{"formula": "Fe₇Pd₆", "sg": "No. 55", "xc": "r²SCAN", "maximum magnetic moment on an individual atom [Bohr magnetons]": 3.08, "μ_0M_s [T]": 1.48, "absolute spin polarisation at the Fermi level [%]": 48, "energy by which FM order is favored over the best competing order [meV per magnetic atom]": 69}
{"formula": "CoTi4Se8", "sg": "C2/m", "xc": "r²SCAN", "remark": "the magnetic order is undecided", "maximum magnetic moment on an individual atom [Bohr magnetons]": 1.90, "μ_0M_s [T]": 0.06, "absolute spin polarisation at the Fermi level [%]": 28, "energy by which FM order is favored over the best competing order [meV per magnetic atom]": 3}
{"formula": "perovskite YVO₃", "sg": "No. 62", "xc": "r²SCAN+rVV10", "remark": "the magnetic order is undecided", "maximum magnetic moment on an individual atom [Bohr magnetons]": 1.50, "μ_0M_s [T]": 0.42, "lab value": "ordered moment 1.72 μB (low-temperature perovskite phase (below 75 K), single crystal, for V, neutron diffraction magnetic refinement)"}
{"formula": "wolframite-type manganese tungstate", "xc": "r²SCAN", "maximum magnetic moment on an individual atom [Bohr magnetons]": 4.08, "μ_0M_s [T]": 0.00, "energy by which FM order is favored over the best competing order [meV per magnetic atom]": -22, "lab value": "ordered moment 4.6 μB (for Mn, at a low temperature, by neutron powder diffraction, on a polycrystal)"}
{"formula": "MgTi₃", "sg": "No. 194", "xc": "r²SCAN", "maximum magnetic moment on an individual atom [Bohr magnetons]": 1.09, "μ_0M_s [T]": 0.00, "absolute spin polarisation at the Fermi level [%]": 0.00, "energy by which FM order is favored over the best competing order [meV per magnetic atom]": -26}
{"formula": "CaMnSnO4", "sg": "Pmc21", "xc": "r²SCAN+U", "maximum magnetic moment on an individual atom [Bohr magnetons]": 4.27, "μ_0M_s [T]": 0.00, "energy by which FM order is favored over the best competing order [meV per magnetic atom]": -26}
{"formula": "Ta₂MnAl₃", "sg": "No. 194", "xc": "r²SCAN", "maximum magnetic moment on an individual atom [Bohr magnetons]": 2.97, "μ_0M_s [T]": 0.00, "absolute spin polarisation at the Fermi level [%]": 0.00, "energy by which FM order is favored over the best competing order [meV per magnetic atom]": -160}
{"formula": "B2 titanium carbide", "xc": "r²SCAN", "remark": "the magnetic order is undecided", "maximum magnetic moment on an individual atom [Bohr magnetons]": 0.50, "μ_0M_s [T]": 0.37, "absolute spin polarisation at the Fermi level [%]": 10, "energy by which FM order is favored over the best competing order [meV per magnetic atom]": 46}
{"formula": "CsFe2As2", "sg": "I4/mmm", "xc": "r²SCAN", "maximum magnetic moment on an individual atom [Bohr magnetons]": 2.97, "μ_0M_s [T]": 0.00, "energy by which FM order is favored over the best competing order [meV per magnetic atom]": -418}
{"formula": "delafossite cuprous ferrite", "sg": "No. 166", "xc": "r²SCANh", "remark": "the magnetic order is undecided", "maximum magnetic moment on an individual atom [Bohr magnetons]": 3.99, "μ_0M_s [T]": 0.00, "lab value": "ordered moment 4.4 μB (for Fe, by neutron diffraction), saturation moment per atom 1.25 μB (delafossite, rhombohedral, powder, in a saturating field, 8 K, pulsed-field magnetization)"}
{"formula": "Sc₅Ga₂Bi", "sg": "No. 140", "xc": "r²SCAN", "maximum magnetic moment on an individual atom [Bohr magnetons]": 0.32, "μ_0M_s [T]": 0.13, "absolute spin polarisation at the Fermi level [%]": 71, "energy by which FM order is favored over the best competing order [meV per magnetic atom]": 9}
{"formula": "Ca₃Mg₂Fe(CO₃)₆", "sg": "No. 2", "xc": "r²SCAN+U", "maximum magnetic moment on an individual atom [Bohr magnetons]": 3.48, "μ_0M_s [T]": 0.00, "energy by which FM order is favored over the best competing order [meV per magnetic atom]": -1}
{"formula": "Fe3CoB4", "sg": "Pm", "xc": "r²SCAN", "maximum magnetic moment on an individual atom [Bohr magnetons]": 2.12, "μ_0M_s [T]": 0.00, "absolute spin polarisation at the Fermi level [%]": 0.00, "energy by which FM order is favored over the best competing order [meV per magnetic atom]": -44}
{"formula": "Bi6ZrO12", "sg": "R-3", "xc": "r²SCAN", "remark": "the magnetic order is undecided", "maximum magnetic moment on an individual atom [Bohr magnetons]": 0.15, "μ_0M_s [T]": 0.08, "absolute spin polarisation at the Fermi level [%]": 64, "energy by which FM order is favored over the best competing order [meV per magnetic atom]": 4}
{"formula": "Fe3NiAs4", "sg": "Pm", "xc": "r²SCAN", "maximum magnetic moment on an individual atom [Bohr magnetons]": 2.16, "μ_0M_s [T]": 0.19, "absolute spin polarisation at the Fermi level [%]": 55}
{"formula": "kagome Fe₃Sn₂", "xc": "r²SCAN", "maximum magnetic moment on an individual atom [Bohr magnetons]": 2.62, "μ_0M_s [T]": 1.04, "absolute spin polarisation at the Fermi level [%]": 26, "energy by which FM order is favored over the best competing order [meV per magnetic atom]": 9, "lab value": "ordered moment 2.1 μB (single crystal, for Fe, 5 K, saturation magnetization per Fe), net moment 1.18 μB/atom (roughly, at 5 K)"}
{"formula": "wolframite-type manganese molybdate", "xc": "r²SCAN+U", "maximum magnetic moment on an individual atom [Bohr magnetons]": 4.11, "μ_0M_s [T]": 0.00, "energy by which FM order is favored over the best competing order [meV per magnetic atom]": -6}
{"formula": "BiIrO₄", "sg": "No. 14", "xc": "r²SCAN", "remark": "the magnetic order is undecided", "maximum magnetic moment on an individual atom [Bohr magnetons]": 0.39, "μ_0M_s [T]": 0.00, "absolute spin polarisation at the Fermi level [%]": 0.00, "energy by which FM order is favored over the best competing order [meV per magnetic atom]": -3}
{"formula": "Ba₄Fe₂Se₄I₅", "sg": "No. 87", "xc": "r²SCAN", "maximum magnetic moment on an individual atom [Bohr magnetons]": 3.30, "μ_0M_s [T]": 0.00, "energy by which FM order is favored over the best competing order [meV per magnetic atom]": -262}
{"formula": "LiLa₂FeO₆", "sg": "No. 148", "xc": "r²SCAN", "maximum magnetic moment on an individual atom [Bohr magnetons]": 2.37, "μ_0M_s [T]": 0.00, "energy by which FM order is favored over the best competing order [meV per magnetic atom]": -11}
{"formula": "SmFe₂Co₂B", "sg": "No. 35", "xc": "r²SCAN", "remark": "4f moments left out", "maximum magnetic moment on an individual atom [Bohr magnetons]": 2.90, "μ_0M_s [T]": 0.00, "absolute spin polarisation at the Fermi level [%]": 0.00, "energy by which FM order is favored over the best competing order [meV per magnetic atom]": -14, "lab value": "SmFe2Co2B (CeCo4B type, P6/mmm): saturation magnetisation 0.891 T (4.2 K)"}
{"formula": "RaCo₂(PO₄)₂", "sg": "No. 147", "xc": "r²SCAN+U", "maximum magnetic moment on an individual atom [Bohr magnetons]": 2.50, "μ_0M_s [T]": 0.00, "energy by which FM order is favored over the best competing order [meV per magnetic atom]": -2}
{"formula": "BaSrNbSiO₆", "sg": "No. 216", "xc": "PBEsol", "remark": "the magnetic order is undecided", "maximum magnetic moment on an individual atom [Bohr magnetons]": 0.45, "μ_0M_s [T]": 0.10, "absolute spin polarisation at the Fermi level [%]": 82, "energy by which FM order is favored over the best competing order [meV per magnetic atom]": 3}
{"formula": "Pr₅Sn₃", "sg": "No. 140", "xc": "r²SCAN", "remark": "4f moments left out; the magnetic order is undecided", "maximum magnetic moment on an individual atom [Bohr magnetons]": 0.33, "μ_0M_s [T]": 0.15, "absolute spin polarisation at the Fermi level [%]": 44, "energy by which FM order is favored over the best competing order [meV per magnetic atom]": 16}